rokühnite (FeCl2·2H2O)
functional: r2SCAN+U+rVV10
largest local moment: 3.44 Bohr magnetons
magnetization: 0.00 T
ferromagnetic stabilization energy relative to the lowest competing magnetic order: -2 meV per magnetic atom
expt.: saturation moment per atom = 0.4722 μB (in a saturating field, 4 K, static-field magnetization)

chromium cobalt arsenide (CrCoAs) (No. 189)
functional: r²SCAN
atomic volume: 13 Å³ per atom

CaTiH3 (Pm-3m)
functional: GGA-PBE
magnetic moment: 0.0 μB per atom

Pa2O4S (R-3m), gap: HSE06, wavelength: 589, thickness: 500
functional: an independent-particle absorption spectrum (r2SCAN, shifted to HSE06's gap)
theoretical optical absorption edge minus bandgap: 0.19 eV
variation of the optical absorption onset with polarisation: 0.00 eV
linear absorption coefficient at a wavelength of 589 nm: 0.00 per μm
theoretical maximum solar cell efficiency for a film 500 nm thick: 10.4 %
589 nm refractive index: 3.17
birefringence at 589 nm: 0.017

lithium osmium fluoride (LiOsF6) (No. 148)
functional: r²SCAN
current spin polarization along the optimal direction: 0.0 %
maximum altermagnetic spin splitting: 0.00 eV
avg. altermagnetic splitting ΔE_avg: 0.000 eV

Ti-Ni-Ga compound Ti4Ni9Ga3 (No. 221)
functional: GGA-PBE
formation energy per atom: -0.5 eV atom⁻¹

lithium barium antimonide (Li2BaSb) (No. 129)
functional: r²SCAN
ρ_calc: 3.56 g/cm^3
energy relative to the most stable decomposition products: 83 meV/atom
crystal binding energy relative to isolated atoms: 2.72 eV atom⁻¹
DOS(EF): 0.25 per eV per atom

RbCr2F6 (P2/m)
functional: HSE06
HSE06 band gap reduction on ferromagnetic spin alignment: 0.62 eV
HSE06 energy gap of the FM spin configuration: 0.93 eV

MgSO4 (Cmcm)
functional: GGA-PBE
atomic volume: 12 Å³ per atom
expt.: volume = 11.03 Å³/atom (300 K, diffraction)

BaCaAlNbO6 (F-43m)
functional: r²SCAN
ρ_calc: 5.44 g/cm^3
crystal binding energy relative to isolated atoms: 6.33 eV atom⁻¹

CaV(BO3)2 (No. 2)
functional: r²SCAN
ρ_calc: 3.38 g/cm^3
energy relative to the most stable decomposition products: 47 meV/atom
crystal binding energy relative to isolated atoms: 6.42 eV atom⁻¹

SrBi2Te4 (R-3m)
functional: r2SCAN+rVV10
ρ_calc: 6.74 g/cm^3
energy relative to the most stable decomposition products: 38 meV/atom
crystal binding energy relative to isolated atoms: 3.17 eV atom⁻¹

LaLuS3 (Cmcm)
functional: GGA-PBE
magnetic moment: 0.0 μB per atom

lutetium gallium nitride (LuGaN2) (No. 156)
functional: HSEsol
atomic volume: 13 Å³ per atom

rubidium barium lutetium fluoride (RbBaLuF6) (No. 174)
functional: r²SCAN
atomic volume: 15 Å³ per atom

NaLiCrAs (P4/nmm)
functional: r²SCAN
ρ_calc: 3.91 g/cm^3
energy relative to the most stable decomposition products: 235 meV/atom
crystal binding energy relative to isolated atoms: 2.56 eV atom⁻¹

TaBr4F (I4/m)
functional: GW (G0W0@r2SCAN)
theoretical band gap: 3.7 eV

scandium zirconium sulfide (Sc2ZrS5) (No. 12)
functional: r²SCAN
theoretical band gap: 1.4 eV

gadolinium manganese oxide (GdMnO4) (No. 141)
functional: r2SCAN+U
magnetic moment: 0.0 μB per atom

ThPt2B2C (I4/mmm)
functional: r²SCAN
magnetic moment: 0.0 μB per atom

cesium sulfide (CsS) (No. 189)
functional: HSE06
theoretical minimum direct band gap: 2.67 eV

calcium ruthenium copper arsenide (CaRuCuAs2) (No. 129)
functional: r2SCAN+rVV10
atomic volume: 17 Å³ per atom

Cs3Sb3O8 (No. 164)
functional: r²SCAN
ρ_calc: 5.12 g/cm^3
energy relative to the most stable decomposition products: 183 meV/atom
crystal binding energy relative to isolated atoms: 3.82 eV atom⁻¹

Hf-Mn-Rh compound HfMnRh2 (No. 225)
functional: r²SCAN
largest local moment: 4.10 Bohr magnetons
magnetization: 0.90 T
absolute spin polarisation at the Fermi level: 6 %
ferromagnetic stabilization energy relative to the lowest competing magnetic order: 80 meV per magnetic atom